DFT results

RPA run on ottemannite Sn₂S₃, on the r2SCAN+rVV10 structure (remark: from white Sn) finished: enthalpy of formation = -0.55 eV atom⁻¹ [measured: formation enthalpy -63 kcal/mol (298 K)]
PBE+U run on BaV6O11 [P63/mmc] finished: enthalpy of formation = -2.60 eV atom⁻¹
rev-vdW-DF2 run on tetragonal LiYF₄ finished: enthalpy of formation = -3.90 eV atom⁻¹
revTPSS run on zirconium boride (ZrB₁₂) [Fm3̄m, #225] finished: enthalpy of formation = -0.24 eV atom⁻¹
r2SCAN-L run on rock-salt NaI finished: enthalpy of formation = -1.43 eV atom⁻¹ [measured: formation enthalpy -287.8 kJ/mol (298 K)]
PET-OMATPES (a learned potential that was trained on r2SCAN), at its own relaxed structure and not DFT's run on rutile-type CoF₂ finished: enthalpy of formation = -2.25 eV atom⁻¹ [measured: formation enthalpy -666 kJ/mol (tetragonal)]
r2SCANh run on lithium copper titanium sulfide (LiCu₃TiS₄) [P4̄3m, #215] finished: enthalpy of formation = -1.02 eV atom⁻¹
B3LYP run on B2 IrAl [Pm-3m] finished: enthalpy of formation = -1.21 eV atom⁻¹ [measured: formation enthalpy -185 kJ/mol (give or take 0.018, by direct synthesis calorimetry)]
vdW-DF3-opt2 run on LaRhO3 [Pnma] finished: enthalpy of formation = -2.35 eV atom⁻¹
PET-OMATPES (a learned potential that was trained on r2SCAN), at its own relaxed structure and not DFT's run on AlB2-type ZrB2 [P6/mmm] finished: enthalpy of formation = -1.07 eV atom⁻¹ [measured: formation enthalpy -78 kcal/mol (C32, 298 K)]
HSEsol run on barium zinc tungsten oxide (Ba₂ZnWO₆) [Fm3̄m, #225] finished: enthalpy of formation = -2.60 eV atom⁻¹
rev-vdW-DF2 run on FeSi-type PdGa finished: enthalpy of formation = -0.64 eV atom⁻¹ [measured: formation enthalpy -143.2 kJ/mol, or -0.7421 eV/atom (powder, direct synthesis calorimetry)]
revPBE run on Rb3Ti3O(PO4)3(P2O7) [Pca21] finished: enthalpy of formation = -2.38 eV atom⁻¹
r2SCAN+rVV10, corrected for spin-orbit coupling run on UO [Fm-3m] finished: enthalpy of formation = -2.59 eV atom⁻¹
revPBE run on Rh₂VSn intermetallic [I4/mmm, #139] finished: enthalpy of formation = -0.40 eV atom⁻¹
r2SCAN+D4 run on KInSe2 [C2/c] finished: enthalpy of formation = -1.10 eV atom⁻¹